MACE-MPA-0 (machine-learned potential) run on Hf2Zn2Ga (P4/mbm), tin on the gallium site (Sn_Ga), 1 in every 6 substituted finished: substitution energy = 0.2 eV
r2SCAN meta-GGA run on YRh2PdGa4(11-20) (R-3m), 8.4 Å thick film finished: mean distance to the nearest neighbour = 2.553 Å, distance between the film's outermost nuclei = 6.621 Å, shortest distance between two atoms = 2.447 Å
r2SCAN meta-GGA run on Sc2Ni2Si (C2/c), (010) surface, 10.0 Å film finished: mean distance to the nearest neighbour = 2.432 Å, distance between the film's outermost nuclei = 8.792 Å, shortest distance between two atoms = 2.261 Å
r²SCAN+D4+SOC run on CuGa2Te4 (I-42m), (101) surface, 5.2 Å film finished: density of states within about 0.2 eV of the Fermi level = 0.922 states/eV per atom
r2SCAN meta-GGA run on La2Rh3ZnP4 (P-4m2), lithium on the zinc site (Li_Zn), 1 in every 4 substituted finished: lattice constant a = 4.231 Å, lattice constant c = 9.636 Å, mean distance from the doped site to its 4 nearest neighbours = 2.516 Å, change in volume per atom = -0.029 %
r2SCAN meta-GGA run on SrRu2O6(10-11) (P-31m), 6.8 Å thick film finished: ionization energy = 4.8 eV
optB88-vdW run on Mg2Rh (I4/mcm), Ag substituting for Mg, 1 in 16 finished: density of states within about 0.4 eV of the Fermi level = 0.445 states/eV per atom
SOGGA run on Au2Pd3Sn2 (C2/m), (001) surface, 13.0 Å film finished: work function = 4.6 eV
DFT (PBEsol) run on CaBe2Ge2-type LaIr2Si2 finished: density of states within about 0.4 eV of the Fermi level = 0.544 states/eV per atom
DFT (PBEsol) run on ordered InAs0.2Sb0.8 (C2/m), neutral antimony-site vacancy (V_Sb) (site 2 of 2), 30-atom host supercell finished: mean outward shift of the defect site's first shell of neighbours = -0.174 Å, largest shift of a host atom = 1.238 Å
SevenNet-0 (machine-learned potential) run on Hf3TaS2Se6 (P2/m), neutral Se-on-S antisite, 36-atom cell, from the pure elements (remark: doubtful: it includes the strain energy of another functional's geometry) finished: defect formation energy = 0.4 eV
DFT (PBEsol) run on PuRh3 (R-3m) (remark: doubtful: a missing or small moment may come from starting with too little spin, or none) finished: volume = 15 Å³/atom; vs expt.: PuRh3 (Pm-3m): volume 16.51 Å³/atom (diffraction)
vdW-DF run on Au2Ag7 (P-31m), nickel on the gold site (Ni_Au), 16.7% Ni doping (remark: doubtful) finished: density of states within about 0.4 eV of the Fermi level = 0.298 states/eV per atom
DFT-LDA run on TiRuP (P31m), tellurium on the phosphorus site (Te_P) (next to 6 Ru and 3 Ti), 1 in every 9 substituted finished: density of states within about 0.4 eV of the Fermi level = 0.697 states/eV per atom
r2SCAN meta-GGA run on MgCu2SiSe4 (Pmn21), W substituting for Si, 12.5% W finished: net spin moment of the cell = 2 μB, largest spin moment on one atom = 1.242 μB
PBEsol+DMFT run on YTiF6 (Fm-3m) finished: calculated band gap = 2.5 eV
PBEsol+SOC run on Co2PdSi2(100) (P4/mbm), 6.6 Å thick film finished: work function = 4.9 eV
optB86b-vdW run on TiPtO4 (I41md), phosphorus on the oxygen site (P_O) (next to 2 Pt and 1 Ti), 1 in every 24 substituted (remark: doubtful: it includes the strain energy of another functional's geometry) finished: substitution energy = 3.5 eV
PBEsol+DMFT run on χ-WCo3 finished: largest lasting moment of a d shell in the paramagnet = 0.202 μB, largest instantaneous moment of a d shell = 1.453 μB
DD-r²SCANH run on In3Al5PAs7 (Pm) finished: calculated widest gap near the Fermi level = 2.103 eV, calculated gap between filled and empty levels = 2.103 eV
r²SCAN+SOC run on Pd3ZnIn2(110) (P4/mmm), 11.2 Å thick film (remark: doubtful) finished: density of states within about 0.2 eV of the Fermi level = 0.381 states/eV per atom
r²SCAN+SOC run on NbW4Mo(110) (Amm2), 7.8 Å thick film finished: density of states within about 0.2 eV of the Fermi level = 0.752 states/eV per atom
SevenNet-l3i5 (machine-learned potential) run on BaCrS3(10-10) (P63/mmc), 11.4 Å thick film finished: surface energy = 0.2 J/m2
HISS run on TiRuSi(100) (Pnma), 12.1 Å thick film (remark: doubtful: it includes the strain energy of another functional's geometry) finished: surface energy = 3.3 J/m2
r2SCAN meta-GGA run on Mg7In2 (P-31m), (11-20) surface, 11.0 Å film finished: mean distance to the nearest neighbour = 3.044 Å, distance between the film's outermost nuclei = 9.651 Å, shortest distance between two atoms = 2.986 Å
TM run on Zr4Ag(110) (I4/m), 5.0 Å thick film finished: density of states within about 0.2 eV of the Fermi level = 1.627 states/eV per atom
DFT (PBEsol) run on Sn3GeSi2 (Cm), neutral tin on the germanium site (Sn_Ge), 36 atoms per supercell, pure elements as reference finished: defect formation energy = 0.1 eV
DFT-LDA run on GaAl3B2P6 (C2), germanium on the phosphorus site (Ge_P) (next to 2 Al and 2 B), 1 in every 18 substituted (remark: doubtful: the moment doesn't fit the electron count, so bands are partly filled on this k-mesh) finished: net spin moment of the cell = 0.850 μB, largest spin moment on one atom = 0.298 μB
DFT (PBEsol) run on Y3PtGa3 (P-1), germanium on the gallium site (Ge_Ga) (next to 1 Ga and 3 Pt), 1 in every 12 substituted finished: substitution energy = -0.3 eV
DFT (PBEsol) run on Na3AsS4 (Pmn21) (remark: doubtful: two programs disagree under PBEsol) finished: refractive index at 193 nm = 1.687
rVV10 run on TaSe2 (Cmce), sheet, 2 layers finished: work function = 5.5 eV; vs expt.: TaSe2 (P63/mmc): work function 5.5 eV (film, 4 layers, in-situ ultraviolet photoemission)
DFT (PBEsol) run on MgCu2-type YbNi2, neutral nickel-site vacancy (V_Ni), 24-atom host supercell (remark: doubtful) finished: density of states within about 0.4 eV of the Fermi level = 5.027 states/eV per atom